formula & space group & system & method & remark & result & experiment \\
\hline
ordered K0.5Na0.5GaO2 & P1, #1 & - & SevenNet-0 (machine-learned potential) & - & shear modulus (Hill average) 48.86 GPa; Young's modulus (Hill average) 128.2 GPa; highest zone-centre vibration of the computed cell 546.5 cm⁻¹; energy relative to the C2/m order 0.780 meV/atom; Poisson's ratio (Hill average) 0.312; longitudinal speed of sound in a polycrystal 6.202 km/s & - \\
A15 Nb3Pb & - & - & PET-OMAD-S (machine-learned potential) & - & volume 18.7 Å³ per atom & volume = 18.96 Å³/atom (diffraction) \\
double perovskite Ba2NiWO6 & - & - & DFT-PBEsol & doubtful & hole mass (harmonic mean over directions) 0.725 m_e & - \\
SnWO5 & Pmc21, #26 & +0.8% isotropic strain within the (100) plane & DFT-PBE & - & longest distance from W to its first shell of neighbours 1.888 Å; strain normal to the (100) plane 0.012 % & - \\
CuMnSb & I-4m2, #119 & - & DFT (LDA) & - & volume 17.0 Å³ per atom & - \\
PbFCl & F-43m, #216 & - & DFT-HSE06 & - & theoretical band gap 4.99 eV & PbFCl (P4/nmm): optical gap = 4.59 eV (single crystal, transmission edge) \\
hexagonal Na3Sb & P63/mmc & - & HSEsol & - & theoretical band gap 1.04 eV & band gap = 1.1 eV (α) \\
InS & I4/mcm, #140 & +1.5% uniaxial deformation along [001] & DFT-PBE & - & lattice constant a 7.913 Å; lattice constant c 6.772 Å; density 4.601 g/cm³; mean distance to the nearest neighbour 2.736 Å; shortest distance from S to its first shell of neighbours 2.519 Å; longest distance from S to its first shell of neighbours 2.519 Å & unstrained InS (orthorhombic, Pnnm): density = 5.2 g/cm³ (298 K) \\
C15 ZrV2 & Fd-3m & on the lattice of ZrMo2 & PBE+rVV10L & - & density of states within about 0.2 eV of the Fermi level 2.661 states/eV per atom & - \\
Li6NiCl8 & Fm-3m, #225 & - & DFT (LDA) & - & density 2.644 g/cm³; mean distance to the nearest neighbour 2.415 Å; lattice constant a 9.880 Å; mean distance from the Ni site to its 6 nearest neighbours 2.352 Å & a = 10.235 Å (powder, X-ray diffraction) \\
trigonal Te & P3221, #154 & -1.6% uniaxial deformation along [11-20] & PET-OMat-S (machine-learned potential) & doubtful: it relaxed to a cell whose proportions differ from the given one's by over 8% & volume 35.1 Å³ per atom & unstrained Te (P3221): volume = 33.77 Å³/atom (diffraction) \\
Al2NP & R3m, #160 & - & r2SCAN+D3(BJ)-ATM & - & bulk modulus 125 GPa & - \\
AgBiO2 & P4mm, #99 & under an applied pressure of 1.5 GPa & PET-OMAD-S (machine-learned potential) & - & volume 14.7 Å³ per atom & - \\
LiNbO3-type InFeO3 & - & - & DFT-r2SCAN & not the ground state & energy of formation -1.70 eV per atom & - \\
Cd5Se2Te3 & R3m & - & PET-OMat-S (machine-learned potential) & - & volume 33.7 Å³ per atom & - \\
monoclinic ZrO2 & P21/c & +2% uniaxial strain along [010] & DFT-PBEsol & - & lattice constant a 5.081 Å; lattice constant b 5.319 Å; lattice constant c 5.244 Å; density 5.849 g/cm³; mean distance to the nearest neighbour 2.089 Å; shortest distance from O to its first shell of neighbours 2.056 Å & ZrO2 (P21/c): a = 5.148, b = 5.203, c = 5.316 Å (on the paper's own axes); unstrained ZrO2 (baddeleyite, P21/c): density = 5.89 g/cm³ (specific gravity) \\
Al5BN3P3 & Cm, #8 & - & DFT (LDA) & - & volume 13.5 Å³ per atom & - \\
delafossite ScCuO2 & R-3m, #166 & under an applied pressure of 1.5 GPa & r2SCANh & - & theoretical band gap 3.31 eV & ScCuO2 (3-layer polytype, R-3m) at ambient pressure: optical gap = 3.88 eV (powder, UV-vis absorption spectra) \\
TiSiO4 & Cmmm, #65 & +2.4% uniaxial deformation along [100] & GW (G0W0@PBE) & - & theoretical smallest direct gap 2.722 eV & - \\
Na2SnWO6 & R-3, #148 & - & PET-OMat-S (machine-learned potential) & - & volume 12.2 Å³ per atom & - \\
Li3As & P63/mmc, #194 & - & SCAN & - & theoretical smallest direct gap 2.329 eV & - \\
cubic ZrN & - & - & BLYP & - & energy of formation -1.70 eV per atom & formation enthalpy = -365.3 kJ/mol (298 K, NIST-JANAF thermochemical tables) \\
Se5S & P1, #1 & - & HSE06@PBE & - & theoretical band gap 1.75 eV & - \\
Pb3SeTe2 & P-6m2, #187 & - & HSE03 & - & theoretical smallest direct gap 0.832 eV & - \\
ordered MnSe0.5Te0.5 & C222, #21 & - & DFT-PBEsol & - & longest distance from Te to its first shell of neighbours 2.648 Å & - \\
CoNiB & Ima2, #46 & - & DFT-PBEsol & - & volume 8.4 Å³ per atom & - \\
ordered Ge0.5Si0.5O2 & Cmmm, #65 & - & DFT-PBEsol & - & lattice constant a 6.062 Å; lattice constant b 6.129 Å; lattice constant c 2.785 Å; density 5.286 g/cm³; mean distance to the nearest neighbour 1.809 Å; shortest distance from Ge to its first shell of neighbours 1.859 Å & - \\
AgSbCl4 & C2/m, #12 & +3% isotropic strain within the (100) plane & PET-OMAD-S+D3(BJ) (machine-learned potential) & - & energy relative to the unstrained cell 4.816 meV/atom; mean in-plane stress, positive in tension 1.023 GPa & - \\
ordered LiTa0.5Nb0.5O3 & C2, #5 & (100) in-plane biaxial strain of +1%, no out-of-plane cell relaxation & DFT-PBEsol & - & mean distance to the nearest neighbour 1.976 Å; shortest distance from Ta to its first shell of neighbours 1.959 Å; longest distance from Ta to its first shell of neighbours 2.037 Å & - \\
GaAlO3 & R3c & - & DFT-PBEsol & - & mean electron mass 0.33 electron masses & - \\
Sc2AlN3 & I4/mmm, #139 & - & PET-OMat-S+D3(BJ) (machine-learned potential) & without LO-TO splitting & top optical phonon 731 cm⁻¹ & - \\
ordered Ba0.5Sr0.5Zr0.5Ti0.5O3 & F-43m, #216 & -2% isotropic strain within the (001) plane & DFT-r2SCAN & - & volume 13.1 Å³ per atom & - \\